Computed values

formula, symmetry, case, functional, remark, theoretical bandgap [eV], expt.
In2GaBAs4, Pmm2, -, MS1, doubtful: the cell isn't fully relaxed, 0.09, -
RhAsSe, Pmn21, -, DFT-LDA, -, 0.00, -
wolframite-type scandium tantalate, -, -3% [010] uniaxial strain, HSE12s+SOC, -, 6.17, -
MgTi, Cmme, -, GGA-PBEsol, -, 0.00, -
MgCdIn, F-43m, -, r²SCAN+D4, -, 0.00, -
MgSnBr6, R-3, -, HSE, -, 2.21, -
BaSr4Ca, P4/mmm, -, PBEsol+SOC, -, 0.00, -
Sr2LuPO6, Fm-3m, started as Fm-3m, GGA-PBEsol, -, 4.93, -
Na2ZnSnSe2S2, C2, -, N12-SX, -, 2.20, -
La3AlO, Pm-3m, -, r²SCAN+D3(BJ), -, 0.00, -
Ca3GeO, Imma, -, HSE, -, 0.62, "optical gap 0.8 eV (from a Tauc plot for a direct gap, at room temperature, by diffuse reflectance, on a pressed powder)"
WS2 (tungsten disulphide), R-3m, -, HSE06+D3(BJ), -, 0.00, "WS2 (phase not stated): band gap 1.4 eV (indirect, multilayer)"
ZrMoGe4, Cmmm, -, PBEsol+DMFT, -, 0.00, -
ScPt2Zn3, P6/mmm, "(0001) biaxial strain, ε∥ = +1%, ε⊥ = 0", GGA-PBEsol, -, 0.00, -
ordered Hf0.5Zr0.25Ti0.25Se2, C2/m, -, HISS, -, 1.08, -
CdHg3Zn2Se6, P3m1, constrained to the CdHg3Zn2S6 lattice, PBEsol+D3(BJ), -, 0.00, -
MgZn4SeTe4, Imm2, "+2.4% uniaxial strain along [001], other dimensions held", HSE, -, 2.11, -
KRb3H4Po4, Imm2, -, GGA-PBEsol, -, 0.00, -
PdTeSe, P3m1, -, HSE, -, 0.00, -
SrCd2Ag3, P6/mmm, -, HSE, -, 0.00, -
HfZr3CN3, P3m1, -, HSE, -, 0.00, -
D022 MoNi3, I4/mmm, -, GGA-PBEsol, -, 0.00, -
Sc3Ru2Rh, P-3m1, -, optB88-vdW, -, 0.00, -
TaNb2Mo3, Amm2, -, r²SCAN, -, 0.00, -